First-principles data

Measurements on CaF2 (Fm-3m) find a formation enthalpy of -1219.6 kJ/mol (fluorite, 298.15 K). At the PBE level, fluorite CaF2 shows an E_form of -3.9 eV/atom.
As measured, ZnO (P63mc) has a band gap of 3.3 eV (298 K). At the GW (G0W0@PBE) level, BCT-ZnO shows a theoretical minimum direct band gap of 1.799 eV.
Experiment gives unstrained InP (F-43m) a volume of 25.03 Å³/atom (diffraction). According to PET-OMat-S+D3(BJ) (machine-learned potential), zinc-blende InP (F-43m) (-2% biaxial strain in the (001) plane) has a volume per atom of 25 A^3/atom.
According to PBE, β1-ZnPd (under uniaxial strain of -1.6% in the [001] direction) has a lowest zone-center optical phonon frequency (negative if imaginary) of 152.7 cm^-1.
According to revPBE+D3(BJ), an isolated sheet of Bi5SbSeTe8 (both in-plane lattice constants changed by -1%) has an ionisation energy of 5.2 eV.
According to rSCAN, monoclinic BaPO3 (P21/c, No. 14) (under uniaxial strain of -1.5% in the [100] direction) has a theoretical energy gap of 5.8 eV.
At the MS2 level, an isolated sheet of BiFeSbTe4 shows an electronic density of states near the Fermi level (within about 0.2 eV) of 0.667 states/eV per atom, a spin polarisation of the electronic states near the Fermi level of -32.23 % and a largest local magnetic moment (spin contribution) of 3.046 μ_B.
According to MACE-MPA-0 (machine-learned potential), ZrMo3N4 (P2/m) has a bulk modulus B of 339 GPa.
At the Tersoff (force field) level, monoclinic Si7C (C2/m, No. 12) (under biaxial strain of +1.5% in the (001) plane) shows a strain energy per atom of 5.020 meV per atom and an average in-plane stress (σxx + σyy)/2 (tensile > 0) of 3.096 GPa.
Experimentally, LiCrO2 (R-3m) has a volume of 8.76 Å³/atom (diffraction). According to rigid-ion Morse (force field), LiCrO2 (C2/m) (remark: doubtful: it relaxed to a cell whose proportions differ from the given one's by over 8%) has a volume per atom of 9 A^3/atom.
At the WC level, monoclinic Ge3Hf3N8 (Pm, No. 6) (remark: doubtful) shows a direction-averaged hole mass mh (harmonic mean) of 1.460 m0.
At the PBE+D3(BJ) level, tetragonal CaSe2 (I4/mmm, No. 139) (+3% axial strain along [001] at fixed cross-section) (remark: doubtful: the gap is so narrow that the bands may be crossed or inverted) shows a theoretical energy gap of 0.1 eV.
At the PBEsol level, rhombohedral SnCdO3 (R32, No. 155) shows an electron effective mass m* of 0.15 m0.
According to PBE, an isolated sheet of PbPS3 (remark: doubtful) has a direction-averaged hole mass mh (harmonic mean) of 4.979 m0.
At the LAK level, hexagonal NiRbCl3 (P63/mmc, No. 194) shows a net magnetization of 0.4 μB per atom.
According to MACE-MPA-0 (machine-learned potential), monoclinic Cr5Te8 (C2/m, No. 12) (under biaxial strain of +2% in the (001) plane) (remark: doubtful: it relaxed to a cell whose proportions differ from the given one's by over 8%) has a volume per atom of 26 A^3/atom.
At the PET-OMat-S (machine-learned potential) level, tetragonal Cu2Zn (I4/mmm, No. 139) shows a volume per atom of 13 A^3/atom.
According to PBE, monoclinic Ga7Fe2Mg3 (C2/c, No. 15) has a lattice parameter a of 9.120 angstrom, a b of 9.419 angstrom, a lattice constant c of 9.550 angstrom and a lattice angle β of the conventional cell of 92.60 deg.
At the PBEsol level, alpha-AlCuCl4 (under uniaxial strain of +0.5% in the [001] direction) shows an average lateral strain of -0.254 %.
At the optB88-vdW level, HfTe2 (P-3m1) (remark: without LO-TO splitting) shows a top zone-centre optical mode of 165 cm^-1.
According to PBE, tetragonal GaNiCo2N (P4/mmm, No. 123) has a net magnetization of 0.3 μB per atom.
According to PBEsol, hexagonal Ir2Pd2GeSi (P-6m2, No. 187) has a volume per atom of 14 A^3/atom.
According to r²SCAN, an isolated sheet of WS2 (with the lattice vectors of WSe2) has an ionisation energy of 5.6 eV.
According to PBEsol, tetragonal TiNaO3 (P4mm, No. 99) has a volume per atom of 13 A^3/atom.
At the HSE06@PBE level, KNaSbNbO6 (F-43m) (+1.5% biaxial strain in the (110) plane) shows a theoretical energy gap of 3.9 eV.
At the r2SCAN+rVV10 level, hexagonal NbTa2P3 (P-6m2, No. 187) shows an electronic density of states near the Fermi level (within about 0.2 eV) of 0.154 states/eV per atom.
According to PBE, rhombohedral Nb4C3 (R3m, No. 160) has an electronic density of states near the Fermi level (within about 0.2 eV) of 0.452 states/eV per atom.
At the MACE-MPA-0 (machine-learned potential) level, NaGa4 (I4/mmm) (-2.4% biaxial strain in the (001) plane) shows a lowest zone-center optical phonon frequency (negative if imaginary) of 46.80 cm^-1.
According to HSE06@PBE, LiNb2AgO6 (R32) (+2% uniaxial strain along [0001]) has a theoretical energy gap of 3.3 eV.
At the PET-MAD-S 1.6+D3(BJ) (machine-learned potential) level, trigonal TiZr2O6 (P-3m1, No. 164) (under an applied pressure of 12 GPa) shows a volume per atom of 10 A^3/atom.
According to GFN1-xTB (tight binding), β-Si3N4 (P63 before optimization) has an energy per atom referenced to the I-43d structure of -105.7 meV per atom.
According to PET-MAD-S 1.6+D3(BJ) (machine-learned potential), trigonal ZnMgAsI (P3m1, No. 156) has a bulk modulus B of 29 GPa.